DFT results

r²SCAN gives Pt3Ge2 (Cmcm) a net magnetic moment μ of 0.00 μB/atom.
r²SCAN gives Ga2MgO2 (C2/m) a ρ of 4.08 g cm⁻³, an E_hull (compound itself excluded from the hull) of 348 meV/atom, an atomization energy per atom of 4.18 eV/atom and a DOS at the Fermi level of 0.12 per eV per atom.
r²SCAN predicts that MgFe2O4 (R-3m) has a cell volume per atom of 11.2 Å^3/atom. Experimentally, MgFe2O4 (P4122) has a volume of 9.98 Å³/atom (diffraction).
r²SCAN predicts that Ti4O4N (I4/m) has a compression modulus of 221 GPa.
r²SCAN+rVV10 gives SnZrHfO5 (Pnma) a cell volume per atom of 13.1 Å^3/atom.
r²SCAN gives Al3MgGeN5 (P2_1) an E_f of -1.25 eV/atom.
r²SCAN+rVV10 predicts that BiPdCo2 (P3) has a cell volume per atom of 16.9 Å^3/atom.
r²SCAN+DMFT at 600 K with a fixed double counting gives AlFeSi (P4/nmm) (double counting: fixed, bands: r2scan, kelvin: 600) a proportion of states on the magnetic ions at the poorer edge of the DMFT band gap, defined as 0 if the gap is absent or set by a broad band of 0.00 %.
r²SCAN+rVV10 predicts that WTi2O7 (P-1) has a ρ of 6.01 g cm⁻³, an E_hull (compound itself excluded from the hull) of 22 meV/atom and an atomization energy per atom of 6.76 eV/atom.
r²SCAN predicts that Ga2PdO3 (R-3m) has a ρ of 6.70 g cm⁻³, an E_hull (compound itself excluded from the hull) of 236 meV/atom, an atomization energy per atom of 4.55 eV/atom and a DOS at the Fermi level of 0.24 per eV per atom.
r²SCAN predicts that CuF (Fm-3m) (remark: the magnetic order is undecided) has a net magnetic moment μ of 0.03 μB/atom.
HSEsol predicts that Ta4HgO11 (Ima2) has a calculated smallest valence-to-conduction band separation at the same k-point of 4.68 eV, a calculated band gap with SOC of 4.56 eV, a ρ of 9.34 g cm⁻³ and an E_hull (compound itself excluded from the hull) of 6 meV/atom.